CsNbB2O6 (Pmn21): calculated and measured properties

### Volume
| source | value | notes |
|---|---|---|
| measured | 14.58 Å³/atom | diffraction |
| vdW-DF-cx | 14.67 Å³/atom | calculated |
| DFT (PBEsol) | 14.69 Å³/atom | calculated |
| PBE0 | 14.88 Å³/atom | calculated |
| r2SCAN meta-GGA | 14.79 Å³/atom | calculated |
| vdW-DF2 | 15.45 Å³/atom | calculated |
| DFT (PBE) | 15.36 Å³/atom | calculated |
| revPBE | 16.19 Å³/atom | calculated |
| optB86b-vdW | 14.67 Å³/atom | calculated |
| r2SCAN+D3 | 14.58 Å³/atom | calculated |
| HSE06 hybrid DFT | 14.9 Å³/atom | calculated |
| r2SCAN+rVV10 | 14.49 Å³/atom | calculated |
| SCAN | 14.64 Å³/atom | calculated |
| DFT-LDA | 14.07 Å³/atom | calculated |
| RPBE | 16.58 Å³/atom | calculated |